Simulation summary

[SevenNet-0 (machine-learned potential)] LaLuO3 (#156), biaxially strained by -0.8% in the (0001) plane: volume = 14.6 Å³/atom
[LDA] Ni4Al2BiSb (#6), -1% uniaxial deformation along [001]: volume = 14.4 Å³/atom
[PBEsol] cubic ZrO2: average electron effective mass = 0.76 mₑ
[PBEsol] Ta2C (#227): ρ_calc = 15.16 g/cm³, nearest-neighbor distance averaged over all atoms = 2.168 Å, lattice constant a = 8.685 Å, ⟨dNN⟩ (Ta site, 3-fold coordination) = 2.168 Å [measured: Ta2C (hexagonal): density = 15.1 g/cm³ (298 K)]
[rigid-ion Morse (force field)] SnGeSi2O8 (#6): lowest zone-center optical phonon frequency (negative if imaginary) = -99.88 cm^-1
[HSE06] Zn4Te3S (Cc), P1 order with 42% unlike pairs: calculated bandgap energy = 1.87 eV
[PET-MAD-S 1.6 (machine-learned potential)] Hf4ZrN5 (R-3m), -1% biaxial strain in the (0001) plane: volume = 11.6 Å³/atom
[SCAN] KNaCr2Se4 (#12), FM: magnetic moment per atom = 0.75 μ_B/atom
[PBE] Si2GeO6 (C2), +1.2% biaxial strain in the (001) plane: average electron effective mass = 0.53 mₑ
[PBEsol] SnSi4C5 (#156), biaxially strained by -3.6% in the (0001) plane: energy difference ΔE with respect to the unstrained lattice = 50.35 meV atom⁻¹, mean in-plane stress σ∥ (positive = tensile) = -20.74 GPa
[PBEsol] SrCaSn2O6 (#225), at p = 7.5 GPa: volume = 12.6 Å³/atom
[PBE+U] Ca3CoGe2O8 (#15): magnetic moment per atom = 0.00 μ_B/atom
[r2SCAN] Ta4Co6RhCu (Cm): calculated bandgap energy = 0.00 eV
[PBE] LaLuSc2O6 (#123): volume = 13.1 Å³/atom
[PET-MAD-S 1.6 (machine-learned potential)] GeSiO4 (#82), biaxially strained by +1.5% in the (001) plane: volume = 15.6 Å³/atom
[rigid-ion Morse (force field)] SnSi2O6 (#15), biaxially strained by -1% in the (100) plane: volume = 12.1 Å³/atom
[PBE] ilmenite CdSnO3 (#148): ΔHf = -1.32 eV/atom
[PBEsol] Al2PAs (R3m), -3.6% biaxial strain in the (11-20) plane: lowest zone-center optical phonon frequency (negative if imaginary) = 72.37 cm^-1, orientationally averaged electronic relative permittivity εr,∞ = 8.899
[revPBE] PbMnCl2I2, sheet, +2.4% biaxial strain in its plane: reciprocal of the direction-averaged inverse hole effective mass = 2.103 mₑ, maximum spin magnetic moment on a single atom = 4.341 μB
[MACE-MPA-0 (machine-learned potential)] MgHfTa2O8 (#3), using the MgTiTa2O8 cell parameters: compression modulus = 184 GPa
[PBE] PdSe (#194), +2% uniaxial deformation along [0001]: volume = 18.9 Å³/atom [measured: unstrained PdSe (P42/mbc): volume = 19.50 Å³/atom (153 K, diffraction)]
[PBE+D3(BJ)] InGa3Se2S2 (#156), +3% biaxial (0001) strain at constant perpendicular cell length: nearest-neighbor distance averaged over all atoms = 2.491 Å, min. Ga–1NN distance = 2.433 Å, longest Ga bond length in the first coordination shell = 2.630 Å
[PET-OMAD-S (machine-learned potential)] Sc3B5Sb8 (#156) (remark: doubtful: it includes the strain energy of another functional's geometry): ΔHf = 0.20 eV/atom
[rSCAN] MgCl2, ultrathin sheet: E_vac − E_CBM = 1.69 eV